GeSi2N4 (P21/m) by GLLB-SC => computed electronic band gap 5.72 eV
PtBi2 intermetallic (I4/mmm), (1 0 0) surface plane, film thickness 6.8 Å by PBE => density of states N(E) averaged over approximately EF ± 0.2 eV 0.632 states/eV per atom
indium gallium nitride InGa2N3 (I-4m2), Si_Ga, at a (001) biaxial strain of +2% (ordered structure's axes), site fraction 1/10 by PET-OMAD-S (machine-learned potential) => substitutional energy -1.38 eV
HfSiC2 (Cm) by r2SCAN+rVV10 => formation energy from the elements -0.20 eV atom⁻¹
kyawthuite (BiSbO4) (C2/c) by r²SCAN => lattice constant a 12.05 Å, b-axis lattice constant 4.920 Å, unit cell dimension c 5.503 Å [experimental value: b = 4.878 Å (single crystal, single-crystal XRD, on the paper's own axes)]
ordered Cs1.5Rb1.5AuGe4 (Pmm2) by MACE-MPA-0 (machine-learned potential) => polycrystalline transverse sound velocity 1.351 km s⁻¹, θD^el 135.8 K
HfSnZr2O6S2 (Fmm2), Cu_Zr, site fraction 1/4 by r²SCAN => net spin magnetization integrated over the cell 1 μ_B, maximum atom-resolved spin moment 0.605 μ_B
ordered Sn0.5Si0.5O2 (P-421m), Bi_Sn, site fraction 1/4 by PBEsol => substitutional energy 3.32 eV
ordered In0.25Ga0.75As (P3m1) by HSEsol => computed largest gap near EF 0.620 eV, computed HOMO-LUMO gap 0.620 eV [experimental value: In0.25Ga0.75As (alloy, F-43m): band gap 1.18 eV (film, strained on GaAs, optical measurement)]
Na3PS4, slab cut parallel to the (001) plane, ~14 Å thick, indexed on the ordered crystal's axes, outermost S replaced by Se by PBEsol => IP 5.78 eV
KGeI3 (R3m) by r²SCAN => highest zone-center phonon frequency of the computed cell 175.5 cm⁻¹
zirconium vanadium oxide Zr3VO8 (Immm), (0 0 1) surface plane, film thickness 10.2 Å by PBE => workfunction 4.63 eV
vulcanite (CuTe) (Pmmn), two-dimensional (2D) nanosheet, 1L by revPBE+D3(BJ) (remark: doubtful) => density of states N(E) averaged over approximately EF ± 0.2 eV 0.330 states/eV per atom
A15 Mo3Si (Pm-3n), Ga_Si, site fraction 1/8 by PBE => substitutional energy 0.56 eV
KRb2Au3Sb2 (R-3m), Sr substituting for K, 1 in 4 by PET-MAD-S 1.6 (machine-learned potential) => substitutional energy -0.07 eV
In4Al2B2Sb3As5 (Amm2) by SCAN => computed electronic band gap 0.00 eV